Simulation summary

compound; symmetry; case; method; remark; result; expt.
orthorhombic GeS; Pnma; sheet, 3 layers; rev-vdW-DF2; -; electron effective mass 1.57 mₑ; -
trigonal Ge2As2Te5; #164; Al incorporated on the Ge sublattice (Al_Ge), site fraction 1/8; MACE-MPA-0 (machine-learned potential); doubtful: it includes the strain energy of another functional's geometry; substitution energy E_sub -0.37 eV; -
monoclinic InGa3Al2N6; #8; neutral Al vacancy (V_Al) (site 1 of 2), supercell of 36 atoms; GGA-PBEsol; -; "mean radial displacement of the defect's first coordination shell (positive outward) 0.296 Å; greatest distance moved by any host atom 0.345 Å"; -
Ti2NbAlC2; P3m1; neutral Nb-on-Ti antisite (site 4 of 4), 48-atom cell; GGA-PBE; doubtful: the average over energy may be far from the value at the Fermi level itself, and can even change the other way; DOS near EF (about ±0.4 eV) 0.343 states/eV per atom; -
monoclinic HfZrTi4N6; #6; -; r2SCAN meta-GGA; doubtful: it includes the strain energy of another functional's geometry; E_mix (ref. ZrTi2N3 and HfTi2N3, both P2/m) -1.544 meV atom⁻¹; -
cubic BaZrO3; Pm-3m; neutral Ba vacancy, 40-atom cell, from the pure elements; GGA-PBEsol; doubtful: it includes the strain energy of another functional's geometry; formation energy 8.72 eV; -
tetragonal LaScAs2O8; #119; -; GGA-PBE; doubtful; harmonic average of the effective mass of holes over crystal directions 1.742 mₑ; -
trigonal Se; P3221; Te substituting for Se, 3.7% Te; HSEsol; -; "calculated maximum bandgap in the neighbourhood of the Fermi energy 0.881 eV; calculated energy gap between occupied and unoccupied states 0.881 eV"; undoped Se (hexagonal selenium, P3121): band gap 1.8 eV (quoted experimental value)
ScNbCS; R3m; B substituting for C, 14.3% B; GGA-PBEsol; -; DOS near EF (about ±0.4 eV) 0.379 states/eV per atom; -
cubic LaH2; -; (110)-oriented surface, d_slab = 9.9 Å; r2SCAN+D4; -; work function Φ 1.64 eV; -
monoclinic ScVAs2Br2; #6; free-standing 2D crystal, 2L; PBE+D3(BJ); -; "mean nearest-neighbor separation 2.506 Å; thickness t measured between outermost atomic centres 9.503 Å; average interlayer distance d 6.147 Å"; -
ScZnInO4; R3m; -; SevenNet-l3i5+D3(BJ) (machine-learned potential); -; "Voigt–Reuss–Hill shear modulus 49.60 GPa; E_Hill 133.6 GPa; elastic constant C11 228.1 GPa; elastic constant C12 140.7 GPa; elastic constant C13 90.38 GPa; elastic constant C33 214.2 GPa"; -
tiemannite (HgSe); -; -; GGA-PBEsol; -; average volume per atom 29.0 A^3/atom; volume 27.98 Å³/atom (diffraction)
tetragonal Ga8SbAs7; #115; distant dopant pair; RPBE; doubtful: it includes the strain energy of another functional's geometry; binding energy Eb of the defect pair (negative for attraction) 0.003 eV; -
zinc-blende HfC; #216; (110)-oriented surface, d_slab = 7.1 Å; GGA-PBE; -; "mean nearest-neighbor separation 2.118 Å; film thickness (nucleus to nucleus) 5.224 Å; minimum atomic pair distance r_min 2.106 Å"; -
hexagonal Mg2LaTe3F; #187; neutral La vacancy (V_La), +1.6% biaxial strain in the (0001) plane of the ordered structure, 28-atom supercell, referenced to the pure elements; TPSS; doubtful: it includes the strain energy of another functional's geometry; formation energy 7.07 eV; -
monoclinic Be2Si2As3P; #6; -; vdW-DF-cx; -; average volume per atom 18.6 A^3/atom; -
rhombohedral TiAlO3; #161; -; GGA-PBEsol; -; "calculated density 4.306 g/cm^3; mean nearest-neighbor separation 1.899 Å; lattice constant a 4.962 Å; lattice constant c 13.33 Å; Al–neighbour distance averaged over the 6 closest atoms 1.932 Å; Ti–neighbour distance averaged over the 6 closest atoms 2.042 Å"; -
tetragonal VFe2Co; #123; -; PW91; doubtful; "DOS near EF (about ±0.2 eV) 0.994 states/eV per atom; average electron speed at the Fermi level 2.287 10⁵ m/s; spin polarisation near the Fermi level -54.29 %; maximum site-projected spin moment 1.982 Bohr magnetons"; -
theta-Al2O3; C2/m; (100) surface, 5.8 Å film; SevenNet-l3i5 (machine-learned potential); -; surface energy per unit area 0.59 J/m²; Al2O3 (phase not stated): mean surface energy 0.905 J/m² (face)
tetragonal Hf3ZrC2N2; #139; -; TPSS; -; DOS near EF (about ±0.4 eV) 0.229 states/eV per atom; -
monoclinic In5GaAl2N8; #8; -; AM05; -; "calculated maximum bandgap in the neighbourhood of the Fermi energy 0.499 eV; calculated energy gap between occupied and unoccupied states 0.499 eV"; -
monoclinic NiAg2Cu2Al5; #8; Sn incorporated on the Al sublattice (Sn_Al) (next to 4 Ag, 1 Cu and 1 Ni), site fraction 1/15; MACE-MPA-0 (machine-learned potential); -; substitution energy E_sub 0.61 eV; -
orthorhombic ScVGe2; #31; (100)-oriented surface, d_slab = 5.6 Å; TPSS; -; work function Φ 3.71 eV; -